Computed values

- InN (F-43m), (110) surface, 5.3 Å film: LDA surface energy 1.69 J/m²
- HfSeTe (P3m1), two-dimensional structure, 2-layer: rev-vdW-DF2 (remark: doubtful) work function 4.97 eV
- ordered Sn₀.₅Ge₀.₅N(010) (Ima2), 11.5 Å thick: GGA-PBEsol electron affinity 3.90 eV
- CdCl2 (R-3m): PET-MAD-S 1.6+D3(BJ) (machine-learned potential) volume 24.7 Å³ per atom [experiment: volume 24.94 Å³/atom (diffraction)]
- ordered Zr₀.₅Ti₀.₅N (R-3m): LDA density of states within about 0.4 eV of the Fermi level 0.364 states/eV per atom
- SiC(11-20) (R-3m), 10.8 Å thick: GGA-PBEsol surface energy 2.62 J/m² [experiment: SiC (phase not stated): mean surface energy 2.8 J/m² (ceramic)]
- BeSnP2 (I-42d): r²SCAN+D3(BJ) formation energy -0.29 eV per atom
- AlCu₂Ti(110) (P4mm), 8.3 Å thick: r²SCAN work function 4.33 eV
- CaPdPb (P-62m), neutral Ca-on-Pd antisite (next to 6 Ca and 3 Pb), 27-atom cell: r²SCAN density of states within about 0.4 eV of the Fermi level 0.428 states/eV per atom
- rock-salt CsCl (Fm-3m), (001) surface, 13.8 Å film: HSE06@PBE calculated smallest direct gap 5.967 eV [experiment: bulk CsCl (Pm-3m): band gap 8.3 eV]
- VAlC₂ (P6₃mc), neutral Hᵢ, 32-atom cell, chemical potentials of the pure elements: GGA-PBEsol formation energy 0.09 eV
- ordered Ge₀.₂Si₀.₈ (Cm): TPSS calculated widest gap near the Fermi level 0.664 eV, calculated gap between filled and empty levels 0.664 eV [experiment: Ge0.2Si0.8 (alloy, amorphous): optical gap 1.62 eV (film, hydrogenated (a-Si1-xGex:H), glow discharge)]